| Formula | Symmetry | Case | Method | Remark | Result | observed |
|---|---|---|---|---|---|---|
| ordered Si0.5Sn0.5 | R3m | - | PBE0 | - | calculated smallest direct gap 1.563 eV | - |
| Li4CaHgSn2 | R-3m | - | r2SCAN+D3(BJ) | - | volume 19.9 Å³ per atom | - |
| rock-salt SnSe | Fm-3m | - | r2SCAN+SOC | - | volume 27.1 Å³ per atom | volume = 27.27 Å³/atom (diffraction) |
| InGaS2 | P63mc | on the lattice of InGaSe2 | r2SCAN+rVV10 | - | calculated smallest direct gap 0.981 eV | - |
| HfSiO4 | P2_1/c | - | SCAN | - | calculated smallest direct gap 3.582 eV | - |
| InBNAs | P3m1 | - | MACE-MPA-0 (machine-learned potential) | - | bulk modulus 73 GPa | - |
| cubic spinel CuRh2O4 | - | -0.75% [110] uniaxial strain | PBEsol | doubtful | density of states within about 0.4 eV of the Fermi level 0.642 states/eV per atom; spin polarisation near the Fermi level -27.50 %; uniaxial stress, positive in tension -0.567 GPa | - |
| ordered In0.5Ga0.5Se0.75Te0.25 | P3m1 | under biaxial strain of -1.6% in the (0001) plane | r2SCAN+D3(BJ) | - | energy relative to the unstrained cell 4.625 meV/atom; mean in-plane stress, positive in tension -1.605 GPa | - |
| A15 V3Ga | - | - | PBE | - | lattice constant a 4.787 Å; density 6.739 g/cm³; mean distance to the nearest neighbour 2.464 Å; shortest distance from Ga to its first shell of neighbours 2.676 Å; longest distance from Ga to its first shell of neighbours 2.676 Å | a = 4.816 Å (A15), density = 6.6 g/cm³ (A15 (Cr3Si type)) |
| Nb2Se5 (niobium selenide) | Pmm2 | - | MACE-MPA-0 (machine-learned potential) | - | volume 27.0 Å³ per atom | - |
| double perovskite LiSr2ReO6 | Fm-3m | +3% uniaxial strain along [111] | r2SCAN+SOC | - | hole mass (harmonic mean over directions) 1.748 m_e; energy relative to the unstrained cell 5.762 meV/atom; uniaxial stress, positive in tension 4.992 GPa | - |
| LuTaO4 (lutetium tantalum oxide) | P-4m2 | at 10 GPa | HSE06@PBE | - | calculated smallest direct gap 5.162 eV | - |
| ordered Sn0.25Ge0.75O2 | R-3 | - | PBEsol | - | electron effective mass 0.16 electron masses | - |
| NaBiTi2O6 | P4mm | - | LDA | doubtful | electron effective mass 0.78 electron masses | - |
| TiMoN2O2 | C2/m | - | PBE | - | calculated band gap 1.46 eV | - |
| MgGeO3 | R-3 | on the lattice of MgSiO3 | r2SCAN | - | calculated band gap 6.14 eV | unstrained MgGeO3 (Pbca): optical gap = 5.68 eV (polycrystal, 295 K, diffuse reflectance) |
| Sc2Sn2O7 (scandium tin oxide) | Fd-3m | - | r2SCAN | doubtful: it includes the strain energy of another functional's geometry | formation energy -2.68 eV per atom | - |
| ordered YSc2.5Ga0.5N4 | P4/mmm | - | PBEsol | - | bulk modulus 196 GPa | - |
| Mo9PtTiCu | P4mm | - | PBEsol | - | volume 15.1 Å³ per atom | - |
| InGaO3 (indium gallium oxide) | R3c | under biaxial strain of -3% in the (0001) plane | PBEsol | doubtful | hole mass (harmonic mean over directions) 1.747 m_e | - |
| CsCl-type LaZn | Pm-3m | - | LDA | - | density of states within about 0.2 eV of the Fermi level 0.949 states/eV per atom; mean Fermi velocity 4.712 10⁵ m/s | - |
| TiO2 (titanium oxide) | P6_222 | - | r2SCAN | doubtful | hole mass (harmonic mean over directions) 1.741 m_e | TiO2 (anatase, I41/amd): hole mass = 0.8 m_e (298 K) |
| magnetite (Fe3O4) | Fd-3m | at 2 GPa | r2SCAN | - | density of states within about 0.4 eV of the Fermi level 0.417 states/eV per atom; spin polarisation near the Fermi level -81.43 %; largest spin moment on one atom 3.772 μB | Fe3O4 (Fd-3m) at ambient pressure: ordered moment = 3.6 μB (single crystal, for Fe, 298 K, B (octahedral) site, possibly 1.2% Ti, room temperature uncertain) |
| MgNiO2 (magnesium nickel oxide) | C2/m | - | PBEsol | not the ground state | electron effective mass 1.17 electron masses | - |
| InTaO4 (indium tantalum oxide) | Cmmm | - | r2SCAN | doubtful: it includes the strain energy of another functional's geometry | formation energy -2.60 eV per atom | - |
| orthorhombic CrVO4 | - | - | r2SCAN | not the ground state | electron effective mass 2.04 electron masses | - |
| Ga7P4As3 | R3m | - | PBE | - | formation energy -0.38 eV per atom | - |
| Nb2CSi | R-3m | - | PET-OMat-S (machine-learned potential) | - | volume 14.4 Å³ per atom | - |
| MoCoAl2 | P4/mmm | - | LDA | without LO-TO splitting | highest zone-center phonon 387 cm⁻¹ | - |
| ordered Ta0.75Nb0.25Si | Pmmm | - | LDA | - | density of states within about 0.2 eV of the Fermi level 0.600 states/eV per atom | - |
| MgSnSTe | P4/mmm | - | PBEsol | - | density of states within about 0.2 eV of the Fermi level 0.093 states/eV per atom | - |
| AuGaS2 (gold gallium sulfide) | P-6m2 | using the TlGaS2 cell parameters | HSE06 | - | calculated band gap 0.00 eV | - |